First-principles data

DFT (PBEsol) run on murdochite-type Mg6MnO8, -0.5% [001] uniaxial strain finished: net moment = 0.20 μB/atom
HSE06@PBE run on SnGe4Si7 in Cm finished: calculated band gap = 0.76 eV
r2SCAN+D3(BJ) run on C10H10F6IN2P in C2/m, under biaxial strain of -1.5% in the (100) plane, other dimensions fixed (remark: doubtful) finished: mean electron mass = 2.31 m_e
vdW-DF-cx run on C1 O1 Te1 in R3m, under uniaxial strain of +2% in the [11-20] direction, other dimensions fixed (remark: doubtful) finished: hole mass (harmonic mean over directions) = 1.630 m_e
DFT (r2SCAN) run on O6 Rb1 Sb1 V2 in I-42m, at 9 GPa finished: net moment = 0.20 μB/atom
DFT (r2SCAN) run on O4 Pt1 Ti1 in Immm finished: mean electron mass = 0.63 m_e
PET-MAD-S 1.6 (machine-learned potential) run on alpha-MoB, at 2 GPa finished: volume = 10.2 Å³/atom; vs measured: MoB (I41/amd) at ambient pressure: volume 10.23 Å³/atom (diffraction)
r2SCAN+rVV10 run on Pb3GeSe4 in Pm, Pm order finished: lattice constant a = 7.036 Å, lattice constant b = 4.038 Å, lattice constant c = 8.728 Å, density = 7.016 g/cm³, mean distance to the nearest neighbour = 2.698 Å
DFT (r2SCAN) run on Bi2 Ni2 P2 Pd2 Zr3 in Pm finished: mean distance from the P site to its first shell of neighbours = 2.436 Å
r2SCAN-L run on ordered Al0.875Ga0.125P0.25As0.75 in Pmm2 finished: mean electron mass = 0.33 m_e
PET-OMat-S (machine-learned potential) run on Co1 Mo2 Ni2 Si4 in P3m1 finished: shear modulus (Hill average) = 52.60 GPa, Young's modulus (Hill average) = 143.2 GPa, elastic constant C11 = 222.2 GPa, elastic constant C12 = 144.9 GPa, elastic constant C13 = 142.1 GPa, elastic constant C33 = 240.3 GPa
DFT (r2SCAN) run on Fe2 Ge1 Hf1 in Fm-3m finished: volume = 13.0 Å³/atom
MACE-MPA-0 (machine-learned potential) run on Bi2 La2 S1 Sc4 in Cm (remark: without LO-TO splitting) finished: top optical phonon = 285 cm-1
SevenNet-0 (machine-learned potential) run on Hf1 Mg1 Sb2 Ti2 in I4mm, fixed HfMgTi2Bi2 cell finished: shear modulus (Hill average) = 10.18 GPa, Young's modulus (Hill average) = 28.21 GPa, elastic constant C11 = 55.35 GPa, elastic constant C12 = 24.37 GPa, elastic constant C13 = 35.65 GPa, elastic constant C33 = 82.35 GPa
hybrid DFT (HSE06) run on C1 O2 in Cmce, at 0.5 GPa finished: calculated band gap = 8.48 eV
DFT (PBEsol) run on LaZn3O4 in Pm-3n finished: volume = 12.4 Å³/atom
SCAN run on Ge6 S1 Se2 Te3 in C2/m finished: calculated band gap = 0.26 eV
DFT (PBEsol) run on Ba2 Bi1 K1 O5 in Immm, -1.5% (010) biaxial strain (remark: doubtful) finished: hole mass (harmonic mean over directions) = 1.741 m_e
DFT-LDA run on Al1 Ru2 Y3 in P4/mmm, fixed Y3Ru2In cell finished: density of states within about 0.2 eV of the Fermi level = 0.546 states/eV per atom
HSE06+D3 run on Hf1 Pt1 Se6 Sn1 in R3, at 1 GPa finished: calculated band gap = 1.33 eV
DFT (r2SCAN) run on Ba2N6BrF in Pm finished: energy of formation = -1.21 eV/atom
DFT (PBEsol) run on La2 Ni1 O6 Sn1 in P4/mmm, at 1.5 GPa finished: density of states within about 0.2 eV of the Fermi level = 0.156 states/eV per atom, spin polarisation near the Fermi level = 9.44 %, largest spin moment on one atom = 0.431 μB
HSEsol run on Au4 Mg3 in Immm, fixed Au4Ag3 cell finished: density of states within about 0.2 eV of the Fermi level = 0.231 states/eV per atom
DFT (PBEsol) run on Cu2 Ni1 in P-3m1 finished: volume = 11.0 Å³/atom
PET-OMat-S (machine-learned potential) run on Bi1 La1 Ni1 in P6_3/mmc finished: shear modulus (Hill average) = 24.23 GPa, Young's modulus (Hill average) = 65.24 GPa, elastic constant C11 = 113.6 GPa, elastic constant C12 = 85.12 GPa, elastic constant C13 = 43.95 GPa, elastic constant C33 = 86.65 GPa
MGGAC run on Se3Te2 in Cc, +2.4% biaxial strain in the (001) plane finished: mean electron mass = 0.56 m_e
DFT (PBEsol) run on Fe in Fm-3m, +1% uniaxial strain along [111] (remark: doubtful) finished: net moment = 0.44 μB/atom; vs measured: unstrained Fe (cubic): saturation moment per atom 2.22 μB (low temperature)
HSE06+D3(BJ) run on Hf1 Ta1 Te6 Zr1 in P3m1 finished: calculated band gap = 0.00 eV
MVS run on Ru1 V7 in I4/mmm finished: density of states within about 0.2 eV of the Fermi level = 1.062 states/eV per atom
MS-PBEl run on Au1 Fe8 in Immm, alternating spin-up and spin-down (001) planes finished: calculated band gap = 0.00 eV
DFT (r2SCAN) run on C2 Co1 Gd1 in Cc finished: net moment = 1.76 μB/atom
hybrid DFT (HSE06) run on ordered In0.8Ga0.2P0.6As0.4 in Imm2, +2% (001) biaxial strain finished: calculated smallest direct gap = 0.911 eV, energy relative to the unstrained cell = 6.629 meV/atom, mean in-plane stress, positive in tension = 1.957 GPa